We ran GGA-PBE on rock-salt TaC [Fm-3m] and found that its V/N is 11.2 Å³ per atom. When it is measured, the volume is 11.04 Å³/atom (diffraction). We ran r²SCAN on alpha-Bi (-0.5% isotropic strain within the (0001) plane) and found that its lowest optical phonon frequency at Γ (imaginary shown as negative) is 90.34 1/cm. When MoReO6 [P6/mmm] is calculated with PET-OMAD-S (machine-learned potential), the lowest optical phonon frequency at Γ (imaginary shown as negative) is -107.8 1/cm. We ran DFT-LDA on FeMoP2 [P-3m1] and found that its DOS within ~0.2 eV of E_F is 0.567 states/eV per atom and its mean Fermi velocity ⟨v_F⟩ is 3.328 10⁵ m/s. We ran GGA-PBE on CsCl-type AlCo and found that its V/N is 11.7 Å³ per atom. We ran SCAN on InScN2 [P4/mmm] and found that its electron band mass is 0.13 m₀. When GeSi5C6 [P3m1] (+3% [11-20] uniaxial strain, lateral dimensions fixed) is calculated with GGA-PBEsol, the mean nearest-neighbour distance is 1.900 Å, the d_min(C–first shell) is 1.891 Å and the longest C–neighbour distance in the first coordination sphere is 1.992 Å. When Sn2HgSeTe2 [P-3m1] (-1% biaxial strain in the (0001) plane) is calculated with PET-MAD-S 1.6 (machine-learned potential), the energy difference ΔE with respect to the unstrained lattice is 1.196 meV per atom and the average in-plane stress (tensile positive) is -0.662 GPa. We ran HSE06@PBE on Sn2S3Se [Ima2] and found that its calculated minimum direct band gap is 1.445 eV. When AlInN2 [Pmn21] is calculated with GGA-PBE, the electron band mass is 0.17 m₀. When NbScSi4 [I4/mmm] is calculated with PET-OMat-S (machine-learned potential) (remark: without LO-TO splitting), the ω_max(Γ) is 408 1/cm. We ran PBE+D3(BJ) on HgCdI4 [P-4m2] (-0.75% isotropic strain within the (001) plane) and found that its lowest optical phonon frequency at Γ (imaginary shown as negative) is 15.85 1/cm.